{"compound": "B2NAs", "space_group": "Cmm2", "method": "GW (G0W0@PBE)", "calculated min. direct gap [eV]": 1.344}
{"compound": "NiTiCl₆", "space_group": "R3", "system": "(0001) in-plane biaxial strain of +3%, no out-of-plane cell relaxation", "method": "rev-vdW-DF2", "maximum atom-resolved spin moment [Bohr magnetons]": 1.402, "strain energy Es [meV per atom]": 6.042, "mean in-plane stress (negative in compression) [GPa]": 1.805}
{"compound": "gray Se", "method": "PET-OMat-S (machine-learned potential)", "B0 [GPa]": 8, "experiment": "bulk modulus = 9.1 GPa (hexagonal, 298 K)"}
{"compound": "Ag2CdSiSe4", "space_group": "I-4", "method": "DFT-PBEsol", "V/N [Å^3/atom]": 25}
{"compound": "Ag₂TaNbO₆", "space_group": "P4/m", "method": "DFT-PBE", "ΔHf [eV atom⁻¹]": -1.9}
{"compound": "MnFeCl₄", "system": "atomically thin sheet", "method": "DFT-PBE", "electronic density of states at the Fermi level N(EF) [states/eV per atom]": 0.943, "near-EF spin polarization [%]": -100, "maximum atom-resolved spin moment [Bohr magnetons]": 4.530}
{"compound": "Na₂MgPbO₄", "space_group": "I-4m2", "system": "external pressure of 3 GPa", "method": "MACE-MPA-0 (machine-learned potential)", "V/N [Å^3/atom]": 12}
{"compound": "InGaP₂", "space_group": "Pmn2₁", "system": "(001) in-plane biaxial strain of -2.25%, no out-of-plane cell relaxation", "method": "DFT-r2SCAN", "calculated min. direct gap [eV]": 1.702, "experiment": "unstrained InGaP2 (alloy, F-43m): band gap = 1.9 eV (295 K)"}